## Mg2ZnO3 [I4/mmm], +1.6% uniaxial strain along [001]
rigid-ion Morse (force field) results
E(ε) − E(0): 1.690 meV/atom
axial stress under uniaxial loading (tensile positive): 3.494 GPa

## Mg3Ta2O8 [#166]
DFT (PBEsol) results
bulk elastic modulus: 118 GPa

## ordered PbS0.25Se0.5Te0.25 [#12]
PET-OMAD-S (machine-learned potential) results
Voigt–Reuss–Hill shear modulus: 25.32 GPa
Young's modulus (Voigt–Reuss–Hill average): 64.44 GPa
Poisson's ratio (Voigt–Reuss–Hill average): 0.272
speed of sound (longitudinal, polycrystalline): 3.136 km s⁻¹
transverse wave speed cT in a polycrystalline solid: 1.754 km s⁻¹
elastic-constant Debye temperature TD: 189.4 K

## CsIF6 [R-3], -2% biaxial strain in the (10-10) plane
evGW0@r2SCAN results
computed direct gap Eg,dir: 7.317 eV

## Bi2Te3-type diindium tritelluride, -1.2% uniaxial deformation along [0001]
r2SCAN meta-GGA results
D(E) averaged from about 0.2 eV below to about 0.2 eV above EF: 0.223 states/eV per atom

## TaNb6Zn [#200]
HSE06 hybrid DFT results
ΔEf: -0.01 eV/atom

## Nb3Mo3AlSn [#146]
r2SCAN meta-GGA results
remark: doubtful
300 K lattice-scattering resistivity in the basal plane: 187.8 μΩ·cm
ρph(300 K) along c: 145.7 μΩ·cm
λe-ph: 0.581
electronic mean free path ℓ at room temperature: 2.478 nm

## HfNb5C3N3 [P3m1]
DFT-LDA results
remark: doubtful: it includes the strain energy of another functional's geometry
ΔEf: -1.09 eV/atom

## Ca3PN3 [#123]
PET-MAD-S 1.6 (machine-learned potential) results
remark: without LO-TO splitting
maximum zone-center phonon frequency (no LO-TO splitting): 969 1/cm

## MgAgPtZn [#216]
DFT (PBEsol) results
C44: 73.11 GPa
Drude ħω_p (rms average over x, y and z): 7.936 eV
(ρλ)_avg over directions: 8.689 10⁻¹⁶ Ω m²
Poisson's ratio (Voigt–Reuss–Hill average): 0.393

## shcherbinaite (vanadium(V) oxide), -1.5% (100) biaxial strain
HSE06+BSE results
Eb (lowest direct exciton): 1.126 eV
lowest bright exciton energy: 2.953 eV

## Cd6SeTe5 [P-4m2]
TASK results
electron effective mass: 0.13 m_0

## BaMg2SeS2 [#71]
GW (G₀W₀@r2SCAN) results
computed VBM–CBM gap: 3.28 eV

## CsKPdCl4 [#47], +3% (001) biaxial strain
HSE06 hybrid DFT results
computed direct gap Eg,dir: 3.284 eV

## ordered Nb0.5Ta0.5S1.5Te0.5 [#156]
MS-B86bl results
D(E) averaged from about 0.2 eV below to about 0.2 eV above EF: 0.955 states/eV per atom

## Ir2CuAl4 [#166], +1.5% [1-100]/[11-20] shear strain
PET-OMAD-S (machine-learned potential) results
softest optical mode frequency at q = 0 (negative if unstable): 64.27 1/cm

## tantalum diboride (TaB2) [#194]
PET-OMat-S (machine-learned potential) results
C44: 225.8 GPa
Poisson's ratio (Voigt–Reuss–Hill average): 0.199
speed of sound (longitudinal, polycrystalline): 6.839 km s⁻¹
transverse wave speed cT in a polycrystalline solid: 4.194 km s⁻¹
elastic-constant Debye temperature TD: 643.1 K
measured: TaB2 (P6/mmm): Debye temperature = 545 K

## ZrNb2ReS8 [#156], +0.8% (0001) biaxial strain
rVV10 results
remark: doubtful
D(E) averaged from about 0.4 eV below to about 0.4 eV above EF: 0.564 states/eV per atom

## mercuric telluride (HgTe) [#216]
r2SCAN meta-GGA results
volume: 35.5 Å³/atom
measured: volume = 34.01 Å³/atom (diffraction)

## Ti3TaMoAl [#139]
PET-MAD-S 1.6 (machine-learned potential) results
C44: 38.42 GPa
Poisson's ratio (Voigt–Reuss–Hill average): 0.404
speed of sound (longitudinal, polycrystalline): 4.746 km s⁻¹
transverse wave speed cT in a polycrystalline solid: 1.903 km s⁻¹
elastic-constant Debye temperature TD: 251.8 K

## nickel dioxide (NiO2) [#186]
optB86b-vdW+U results
remark: without LO-TO splitting
maximum zone-center phonon frequency (no LO-TO splitting): 668 1/cm

## YNiAuZn [#160], under biaxial strain of +2.25% in the (0001) plane, other dimensions fixed
DFT (PBEsol) results
softest optical mode frequency at q = 0 (negative if unstable): 83.06 1/cm

## AlCuZn2 [#194]
DFT (PBEsol) results
volume: 14.3 Å³/atom

## ZrNbAl6 [#12]
AM05 results
volume: 16.4 Å³/atom